First-principles data

CdZnSb2 [P21/m] by r2SCAN -> bulk modulus 36 GPa
Zr8O3N2 [C2/m] by r2SCAN -> volume 14.8 Å³ per atom
Mg2InC [P2_1/m] by r2SCAN -> energy of formation -0.04 eV per atom
LaGeO2(PO4) [P2/c] by r2SCAN+rVV10 -> density 5.18 g/cm³, energy above competing phases 134 meV/atom, cohesive energy 5.95 eV/atom
W7Mo [R-3m] by r2SCAN -> shear modulus 155 GPa, Young's modulus 400 GPa
Nb5Co4Ge [C2/m] by r2SCAN (remark: the magnetic order is undecided) -> largest atomic moment 1.99 μB, magnetisation 0.23 T, size of the spin polarisation at Fermi level 5 %, lead of parallel spins over the best other order -4 meV per magnetic atom
Nb2O3 [R-3] by r2SCAN -> energy of formation -2.59 eV per atom
Sr3CoNbN4 [P212121] by r2SCAN -> energy of formation -0.93 eV per atom
FeGeTe3 [Pmn2_1] by r2SCAN+rVV10 -> energy of formation -0.06 eV per atom
GeAs4Te7 [P-3m1] by r2SCAN+D4 -> bulk modulus 35 GPa
SrMnN2 [P2_1] by r2SCAN (remark: not an altermagnet) -> spin polarisation of a current along its best direction 0.00 %, largest altermagnetic splitting 0.00 eV, mean altermagnetic splitting 0.000 eV
CoMnFe2V2O10 [Pmc2_1] by r2SCAN+U -> density 3.91 g/cm³
GeVO4 [P-1] by r2SCAN+U -> net moment 0.00 μB per atom
PbFe4PoO9 [Pmc2_1] by r2SCAN -> energy of formation -1.47 eV per atom
Fe3MoO6 [R3] by r2SCAN+U -> gain of the lowest order found, collinear or not, over the try's own 0.0 meV per magnetic atom, gain of a non-collinear order with the crystal held 0.0 meV per magnetic atom, gain of a non-collinear order over the lowest collinear one 0.0 meV per magnetic atom, gain of a non-coplanar order over the lowest flat or collinear one 0.0 meV per magnetic atom, lead of the lowest order, collinear or not, over parallel spins 258 meV per magnetic atom, magnetisation with spins free to turn 0.22 T
V2O5 [P4/nmm] by r2SCAN+rVV10 -> volume 12.5 Å³ per atom [experiment: V2O5 (Pmmn): volume 12.65 Å³/atom (diffraction)]